| crystal | symmetry | case | method | remark | result | experiment |
|---|---|---|---|---|---|---|
| LiPSe₂ | Cm, monoclinic | - | GGA-PBE | without LO-TO splitting | ω_max(Γ) 395 cm-1 | - |
| NiFePBr | - | 2D slab, -1.6% uniaxial strain in its plane, at right angles to a shortest lattice vector | GGA-PBEsol | - | DOS near EF (about ±0.2 eV) 0.621 states/eV per atom; total energy per atom referenced to zero strain 1.558 meV per atom; uniaxial membrane stress (negative in compression) -1.038 N/m | - |
| MgZnO₂ | P3m1, trigonal | -4.5% biaxial strain in the (0001) plane, other dimensions held | GGA-PBEsol | - | average nearest-neighbour interatomic distance 1.911 Å; shortest O–neighbor distance in the first coordination shell 1.899 Å; longest O bond length in the first coordination shell 1.927 Å | - |
| Sn3PbSeS3 | Pm-3m | - | GGA-PBEsol | - | mean atomic volume 24.9 Å³ per atom | - |
| TaNbN₂ | P4/mmm, tetragonal | - | revTPSS | - | mean atomic volume 10.7 Å³ per atom | - |
| VAlB₄ | Pmmm, orthorhombic | on the lattice of TaAlB4 | LAK | - | calculated band gap 0.00 eV | - |
| tetragonal PbTiO₃ | P4mm, tetragonal | -1% biaxial strain in the (110) plane | MACE-MPA-0 (machine-learned potential) | - | mean atomic volume 14.2 Å³ per atom | unstrained PbTiO3 (P4mm): volume = 12.63 Å³/atom (diffraction) |
| MgZnNI | R3m | at 16 GPa | r²SCAN+SOC | - | mean atomic volume 14.6 Å³ per atom | - |
| Cd₅S₄Se | Imm2, orthorhombic | - | Stillinger-Weber (force field) | - | mean atomic volume 25.4 Å³ per atom | - |
| PtAg₃ | Pm-3m, cubic | +1.5% biaxial strain in the (001) plane | GGA-PBE | - | DOS near EF (about ±0.2 eV) 0.321 states/eV per atom; avg. Fermi velocity vF 8.809 10⁵ m/s | - |
| Hg₆S₂Se₃Te | P3m1, trigonal | -1% biaxial strain in the (0001) plane | PET-OMAD-S+D3(BJ) (machine-learned potential) | - | mean atomic volume 27.3 Å³ per atom | - |
| Hf₂MoCN₂ | P3m1, trigonal | - | PBE+rVV10L | - | mean atomic volume 11.4 Å³ per atom | - |